Compound  Space group  lab value  Theory  Result
InS  R3̄m  InS (Pnnm): smallest direct gap = 2.45 eV (single crystal, 290 K, electroreflectance); InS (orthorhombic, Pnnm): band gap = 2.07 eV (4.2 K)  hybrid DFT (HSE06)  calculated minimum direct energy gap 1.60 eV; calculated Eg (with SOC) 1.60 eV
CsH₂O₄P  P2₁/c  -  hybrid DFT (HSE06)  calculated minimum direct energy gap 7.15 eV; calculated Eg (with SOC) 7.07 eV
P₂S₃SeY₆  C2/m  -  DFT (r2SCAN)  real part of the dielectric function at 633 nm -2.1; imaginary part of the relative permittivity at 633 nm 1.4
CdLiSr₃  Cmcm  -  DFT (r2SCAN)  Sr 4d partial density of states at the Fermi level per eV per Sr atom 1.20; Cd 4d partial density of states at the Fermi level per eV per Cd atom 0.007
Al₅Co₆Zn  Cmmm  -  DFT (r2SCAN)  magnetization M 0.00 Bohr magnetons per atom
BiS₆Tl₃Y₂  C2/m  -  r2SCAN+rVV10  mean Bader charge on thallium atoms 0.61 e; mean Bader charge on yttrium atoms 2.02 e; mean Bader charge on bismuth atoms 1.37 e; mean Bader charge on sulfur atoms -1.21 e
Br₆InPbSc  P312  -  r2SCAN+rVV10 shifted to the HSE06 gap  energy at which direct absorption first reaches 1 per micrometre 3.37 eV; calculated absorption onset relative to the band gap 0.07 eV; energy at which direct absorption first reaches 10 per micrometre 3.48 eV; α_dir(589 nm) 0.00 per μm; maximum theoretical PV efficiency for a 0.5-micrometer-thick absorber (direct absorption only) 1.8 %
BaYIn2  P4/mmm  -  DFT (r2SCAN)  reflectivity (450 nm) 54 %; reflectivity (550 nm) 61 %; reflectivity (633 nm) 62 %; reflectivity (650 nm) 62 %
H₅NaO₆P₂  Cc  -  hybrid DFT (HSE06)  calculated band gap Eg 8.10 eV
CdF₆Na₂Sr  P2₁/c  -  DFT (r2SCAN)  me* 0.58 m₀
CaGeRu₂Si  I4mm  -  DFT (r2SCAN)  volume 17.4 Å³ per atom
Br₆RbTl₅  C2/m  -  r2SCAN+rVV10  electron effective mass for density of states calculations 0.69 m₀; effective density of states in the conduction band at 300 K 1.4e+19 per cm³; energy of the next conduction band above the lowest one 0.66 eV; effective mass of holes 0.77 m₀; effective hole mass for density of states calculations 1.7 m₀; effective DOS Nv (T = 300 K) 5.8e+19 per cm³